Simulation summary

formula & symmetry & functional & volume [Å³/atom] & measured \\
\hline
Br3 Mo1 & Pmmn & SCAN & 30.6 & volume 28.70 Å³/atom (298 K, diffraction) \\
Bi1 Cl6 Cs2 Na1 & Fm-3m & GGA-PBEsol & 31.6 & volume 31.87 Å³/atom (298 K, diffraction) \\
perovskite GdMnO$_{3}$ & - & r2SCAN+rVV10 & 11.5 & volume 11.59 Å³/atom (diffraction) \\
I1 K1 & Fm-3m & optB86b-vdW & 43.1 & volume 43.78 Å³/atom (diffraction) \\
Y-CsSnI$_{3}$ & - & revPBE+D3 & 43.8 & volume 43.59 Å³/atom (300 K, diffraction) \\
LiMgPO4 & Pnma & HSE & 10.0 & volume 10.05 Å³/atom (diffraction) \\
S4 Sc2 Zn1 & Fd-3m & r²SCAN & 20.7 & - \\
As1 Na1 S2 & P2$_{1}$/c & r²SCAN & 23.6 & volume 23.13 Å³/atom (diffraction) \\
spinel CdCr$_{2}$O$_{4}$ & - & r2SCANh & 11.3 & volume 11.34 Å³/atom (diffraction) \\
Al1 Ca1 N3 Si1 & Cc & r2SCAN+D3 & 11.6 & - \\
FeB-type YPt & - & BEEF-vdW & 22.6 & - \\
CdCr$_{2}$S$_{4}$ thiospinel & - & BLYP & 20.7 & volume 19.05 Å³/atom (diffraction) \\
Cl1 F6 Na3 Sn2 & R-3c & MS2 & 16.9 & - \\
Nb4AlC3 & P63/mmc & GGA-PBEsol & 12.7 & - \\
La1 Ru4 Sb12 & Im-3 & RPBE & 24.9 & - \\
Cu3Au-type PdCu$_{3}$ & - & optB88-vdW & 12.8 & volume 12.56 Å³/atom (diffraction) \\
Ba1 Mn2 P2 & I4/mmm & AM05 & 17.7 & volume 21.29 Å³/atom (diffraction) \\
beta-Ga$_{2}$Se$_{3}$ & Cc & optB88-vdW & 25.5 & volume 24.56 Å³/atom (diffraction) \\
Ga2 Ru1 & Fddd & AM05 & 13.8 & - \\
Ga1 S8 V4 & F-43m & LAK & 18.3 & volume 17.34 Å³/atom (diffraction) \\
omeiite (OsAs2) & Pnnm & r2SCAN+rVV10 & 16.9 & volume 16.66 Å³/atom (298 K, diffraction) \\
CaB4O7 & P21/c & r²SCAN & 9.9 & - \\
NaCrSi2O6 & C2/c & vdW-DF3-opt2 & 10.5 & volume 10.46 Å³/atom (diffraction) \\
Heusler Mn$_{2}$VGa & - & vdW-DF-cx & 11.9 & volume 14.15 Å³/atom (diffraction) \\